First-principles data

| Compound | Space group | System | Functional | Result | experimental value |
|---|---|---|---|---|---|
| Lu3TlB | Pm-3m, #221 | - | DFT-r2SCAN | shear modulus 52 GPa; Young's modulus 125 GPa | - |
| NaNi2TeO6 | C2, #5 | - | r²SCAN+U | volume 13.0 Å³ per atom | - |
| RbFe2V2O8 | P-1 | - | r²SCAN+U | magnetic moment 0.00 μB per atom | - |
| LiNiMn2F7 | P-1, #2 | - | r²SCAN+U | volume 11.6 Å³ per atom | - |
| LiV2O4 | Imma, #74 | - | r²SCAN+U | largest atomic moment 1.38 μB; magnetisation 0.50 T | - |
| CsCoBr3 | P63/mmc, #194 | - | r²SCAN+U+rVV10 | magnetic moment 0.00 μB per atom | - |
| Li2Ge2O5 | Ccc2, #37 | - | DD-r²SCANH with spin-orbit coupling | excess of the least direct gap over the band gap by DD-r2SCANH 0.13 eV | - |
| MnGeO3 | C2/c, #15 | - | r²SCAN+U+rVV10 | volume 11.8 Å³ per atom | MnGeO3 (Pbca): volume 12.07 Å³/atom (diffraction) |
| RbLaIrO6 | F-43m, #216 | - | DFT-PBE | volume 17.4 Å³ per atom | - |
| W3TeSe2S3 | Cmc21, #36 | - | r²SCAN+rVV10 | magnetic moment 0.00 μB per atom | - |
| CsAuO2 | Cmcm, #63 | - | r²SCAN+rVV10 | formation energy -0.91 eV per atom | - |
| NaAlGeO4 | P2/m, #10 | - | r²SCAN+rVV10 | formation energy -2.34 eV per atom | - |
| CsBaBr3 | Cmcm, #63 | - | DFT-r2SCAN | theoretical band gap 5.08 eV | - |
| KMn2AsS | Cmmm, #65 | - | DFT-r2SCAN | magnetic moment 0.00 μB per atom | - |
| BaCuSeI | Cc, #9 | - | r²SCAN+rVV10 | formation energy -1.29 eV per atom | - |
| wakefieldite (YVO4) | - | element: Li | DFT-r2SCAN | mean binding energy of Li in the voids 1.31 eV per atom; mean voltage on filling with Li 1.31 V; swelling on filling with Li 5.0 %; Li atoms taken up per formula unit 1; energy above rivals once filled with Li 76 meV per atom | - |
| NaCu4GaO4 | I41/a, #88 | - | DFT-r2SCAN | magnetic moment 0.00 μB per atom | - |
| Ba2Bi2O5 | C2/m, #12 | - | DFT-r2SCAN | density 6.81 g/cm³; energy above competing phases 125 meV/atom; cohesive energy 4.48 eV/atom | - |
| MgTiTeCl3 | P3m1, #156 | bands: r2scan | DFT-r2SCAN | width W of the frontier d bands 1.59 eV; strongest hopping in the frontier d bands 0.295 eV; dimensions in which the strong hoppings join the ions 2; spread of the frontier d orbitals' levels 0.13 eV | - |
| Lu5YCr2O12 | P1, #1 | - | r²SCAN+U | volume 12.9 Å³ per atom | - |
| KCrVO6 | P-1, #2 | - | r²SCAN+U | density 3.06 g/cm³; energy above competing phases 54 meV/atom | - |
| CsCuMnS2 | I-4m2 | - | DFT-PBE | volume 23.0 Å³ per atom | - |
| RbPtAs | P21/c, #14 | - | DFT-HSE06 | theoretical band gap 0.00 eV | - |
| Mn3ReO6 | P21/c, #14 | - | r²SCAN+U | magnetic moment 0.00 μB per atom | - |
| AlBO3 | P21/c, #14 | - | r²SCAN0 | formation energy -2.99 eV per atom | - |
| BaPdO2 | Cmcm, #63 | - | r²SCANh | volume 17.6 Å³ per atom | - |
| FeSbO4 | Cmm2, #35 | - | r²SCAN+U | formation energy -1.69 eV per atom | - |
| Na2CdH4 | Fddd, #70 | - | DFT-r2SCAN | density 2.69 g/cm³; energy above competing phases 19 meV/atom; cohesive energy 1.94 eV/atom | - |
| anatase TiO2 | I41/amd | - | DFT-HSE06 | theoretical band gap 3.64 eV | band gap 3.3 eV (anatase) |
| Na2LiAuS2 | Ibam, #72 | - | DFT-r2SCAN | formation energy -1.08 eV per atom | - |
| Na2MnS2 | Ibam, #72 | - | DFT-PBE | density 2.60 g/cm³; cohesive energy 3.42 eV/atom | - |
| BaMn2As2 | I4/mmm, #139 | - | DFT-HSE06 | magnetic moment 0.00 μB per atom | - |